Calculated properties

delta-NiIn (space group Pm-3m); DFT (r2SCAN); energy of formation: -0.12 eV per atom [experiment: NiIn (P6/mmm): formation enthalpy = -47.3 kJ/mol (at 298 K)]
CuReO4 (space group P3121); r2SCAN+U; energy of formation: -1.52 eV per atom